crystal & space group & case & method & remark & result & experiment \\
\hline
ordered Hf₀.₅Ti₀.₅SeTe & Pm, #6 & (100)-plane biaxial strain: +0.5% & HSE06+D3(BJ) & - & volume 24.4 Å³/atom & - \\
Lu₂CS & P6₃/mmc, #194 & - & PBEsol & - & elastic constant C33 256.9 GPa; elastic constant C44 90.41 GPa; Poisson's ratio (Hill average) 0.195; longitudinal speed of sound in a polycrystal 4.991 km/s; transverse speed of sound in a polycrystal 3.071 km/s; elastic Debye temperature 392.8 K & - \\
ordered Ga₀.₂₅Al₀.₇₅N & C2/m, #12 & (001) biaxial strain, ε∥ = -1.5%, ε⊥ = 0 & r2SCAN & - & mean distance to the nearest neighbour 2.004 Å; shortest distance from Ga to its first shell of neighbours 2.050 Å; longest distance from Ga to its first shell of neighbours 2.066 Å & - \\
layered LiCoO2 & R-3m & +1.2% uniaxial strain along [1-100] & PET-MAD-S 1.6+D3(BJ) (machine-learned potential) & - & volume 7.9 Å³/atom & unstrained LiCoO2 (R-3m): volume = 8.04 Å³/atom (298 K, diffraction) \\
MgCuTe₂ & Amm2, #38 & - & HSE06 & - & calculated band gap 0.00 eV & - \\
BaAuGa₂Al & I4̄m2, #119 & - & MS2 & doubtful: it includes the strain energy of another functional's geometry & formation energy -0.49 eV/atom & - \\
ordered Ga₀.₅In₀.₅AlO₃ & P3̄m1, #164 & at the lattice parameters of ScInAl₂O₆ & HISS & - & calculated band gap 5.28 eV & - \\
MgPb₂SnSe₃S & Pm, #6 & - & MACE-MPA-0 (machine-learned potential) & - & shear modulus (Hill average) 13.96 GPa; Young's modulus (Hill average) 37.13 GPa; highest zone-centre vibration of the computed cell 203.2 cm⁻¹; energy of mixing from MgPb2SnS4 and MgPb2SnSe4 in the P2/m structure 1.528 meV/atom; Poisson's ratio (Hill average) 0.330; longitudinal speed of sound in a polycrystal 2.938 km/s & - \\
Cs₂RbTlCl₄ & I4/mmm, #139 & - & LDA & - & lowest optical phonon at the zone centre (negative if imaginary) -49.36 cm⁻¹ & - \\
Ga₅Al₂SbAs₆ & R3m, #160 & - & HSE06 & - & calculated smallest direct gap 0.574 eV & - \\
In₆WO₁₂ & R3̄, #148 & - & PBEsol & - & formation energy -1.75 eV/atom & - \\
NiSiO₃ & R3̄, #148 & - & WC & - & largest spin moment on one atom 1.591 μB & - \\
ordered Mg₀.₅Cd₀.₂₅Zn₀.₂₅O & Cm, #8 & (001)-plane biaxial strain: +0.5% & r2SCAN & without LO-TO splitting & highest zone-center phonon frequency 566 cm-1 & - \\
YMoB₄ & P6/mmm, #191 & - & MS1 & - & formation energy -0.48 eV/atom & - \\
Ti₃Ga & P6₃/mmc, #194 & at the lattice parameters of Ti₃Sn & r2SCAN & - & density of states within about 0.2 eV of the Fermi level 0.858 states/eV per atom & - \\
CrSi & P2₁3, #198 & - & r2SCAN & - & lattice constant a 4.558 Å; density 5.619 g/cm³; mean distance to the nearest neighbour 2.283 Å & a = 4.607 Å, density = 5.43 g/cm³ (cubic, theoretical density) \\
Ba₂CdO₃ & C2/c, #15 & - & r2SCAN & - & density 6.270 g/cm³; mean distance to the nearest neighbour 2.311 Å; lattice constant a 6.127 Å; lattice constant b 11.78 Å; lattice constant c 12.80 Å; β of the conventional cell 94.17 ° & - \\
LaSc₅O₉ & Cm, #8 & -1.6% strain applied along the [010] axis & SevenNet-l3i5 (machine-learned potential) & - & volume 12.2 Å³/atom & - \\
L12 MnNi3 & Pm-3m & +1% uniaxial strain along [110] & PBEsol & - & density of states within about 0.2 eV of the Fermi level 1.133 states/eV per atom; mean Fermi velocity 2.388 10⁵ m/s; spin polarisation near the Fermi level 13.73 %; largest spin moment on one atom 3.063 μB; energy relative to the unstrained cell 0.901 meV/atom; uniaxial stress, positive in tension 2.674 GPa & unstrained MnNi3 (Pm-3m): ordered moment = 3.2 μB (for Mn, ordered alloy) \\
Nb₂W₂CN & I4̄m2, #119 & - & TPSS & doubtful: it includes the strain energy of another functional's geometry & formation energy -0.44 eV/atom & - \\
RuGa₂Al₆ & P6̄2m, #189 & - & PET-OMat-S (machine-learned potential) & - & bulk modulus 86 GPa & - \\
VSe₂ & P6₃/mmc, #194 & at the lattice parameters of VS₂ & r2SCAN+D3(BJ)+SOC & - & density of states within about 0.2 eV of the Fermi level 0.188 states/eV per atom; largest spin moment on one atom 0.958 μB; largest orbital moment on one atom, in size 0.004 μB & - \\
ordered CaS₀.₅Se₀.₅ & R3̄m, #166 & - & PBEsol+D3(BJ) & - & volume 22.9 Å³/atom & - \\
Si₂S₃O & C2, #5 & (010)-plane biaxial strain: +2% & HSE06 & without LO-TO splitting & highest zone-center phonon frequency 965 cm-1 & - \\